Calculated properties

[r²SCAN] Na2Ta3S6 [#189]: ρ(300 K) for 8 nm × 8 nm wire from r2SCAN = 96.7 micro-ohm cm
[r²SCAN] ZrNb2C3 [#194]: ΔE_f = -0.68 eV/atom
[HSEsol] Pb4CuSe4Br [#156]: computed E_g^dir = 0.96 eV, mass per unit volume = 7.83 g/cm3, formation energy ΔE_cp relative to the most competing phases = 27 meV per atom
[r2SCAN, from the Fermi surface] Cu4Zn3Al [#166]: direction-averaged plasma frequency = 8.88 eV
[perturbation theory (r2SCAN)] Pd3SnO8 [#14], temperature: 900, bands: hse06, carriers: electrons, doping: 19: electronic relative permittivity ε_el provided to AMSET = 13.9
[r²SCAN] NbO2 [#141]: mass per unit volume = 5.85 g/cm3, formation energy ΔE_cp relative to the most competing phases = 72 meV per atom, cohesive energy = 6.76 eV/atom, DOS(E_F) = 0.24 per eV per atom [measured: NbO2 (tetragonal, I41/a): density = 5.9 g/cm³ (theoretical density), cohesive energy = 6.9272 eV per atom (0 K)]
[HSE06] Pr3HfAs2F7 [#147] (remark: 4f levels left out): computed band-gap energy = 0.60 eV
[r²SCAN] Na4ZnO3 [#9] (remark: without LO-TO splitting): highest Γ-point phonon frequency = 555 cm⁻¹
[optB86b-vdW] r-BN: mean atomic volume = 8.9 Å³ per atom [measured: BN (F-43m): volume = 5.91 Å³/atom (diffraction)]
[r²SCAN] SiP [#10]: ΔE_f = -0.13 eV/atom [measured: SiP (Cmc21): formation enthalpy = -15 kcal/mol]
[r2SCAN+rVV10] KMg2BiSe [#14]: magnetic moment = 0.00 Bohr magnetons per atom
[r²SCAN] Al3VO7 [#160], temperature: 300: r2SCAN Boltzmann-transport lattice thermal conductivity κ_l along the best-conducting direction at 300 K = 9.12 W m⁻¹ K⁻¹, direction-averaged phonon thermal conductivity of the isotopically pure crystal at 300 K from the Boltzmann transport equation with r2SCAN = 8.52 W m⁻¹ K⁻¹, τ_4ph⁻¹/τ_tot⁻¹ for heat-carrying modes (r2SCAN-BTE, T = 300 K) = 19.3 %, phonon MFP at 50% of cumulative κ_L at 300 K from the Boltzmann transport equation with r2SCAN = 31.6 nm, lattice thermal conductivity κ_a at 300 K from r2SCAN BTE calculations = 9.12 W m⁻¹ K⁻¹, lattice contribution to the thermal conductivity along b at 300 K (Boltzmann transport, r2SCAN meta-GGA) = 9.12 W m⁻¹ K⁻¹
[r2SCAN+rVV10] Ti3Os3SiP2 [P-62m]: K_0 = 257 GPa
[Boltzmann equation in the hybrid HSE06] MgBeSe2 [I-42d]: off-diagonal share of the lattice thermal conductivity at 300 K in an HSE06 BTE calculation = 0.76 %, ratio of maximum to minimum directional lattice thermal conductivity at 300 K from the Boltzmann transport equation with HSE06 = 1.16, LTC in the most thermally resistive direction at 300 K from the phonon Boltzmann equation at the HSE06 level = 17.30 W m⁻¹ K⁻¹, HSE06 average phonon linewidth-to-frequency ratio at 300 K = 0.6 %, HSE06 lattice thermal conductivity κ_lat at 300 K, averaged over x, y and z = 19.15 W m⁻¹ K⁻¹
[r2SCAN+U] CrHfSbO6 [#163]: max. atomic moment = 2.43 Bohr magnetons, net magnetization = 0.00 T, E(lowest non-FM order) − E(FM) = -4 meV per magnetic atom
[r²SCAN] PaOs2 [P63/mmc]: net transport spin polarization along the majority-spin direction = 0.00 %, ħω_p (minimum over directions) = 2.35 eV, plasma frequency maximized over polarization directions = 2.90 eV, resistivity × mean free path (ρλ) = 15.3 10⁻¹⁶ Ω m², ρ × λ (best axis) = 12.3 10⁻¹⁶ Ω m², ρλ along the worst axis = 17.4 10⁻¹⁶ Ω m²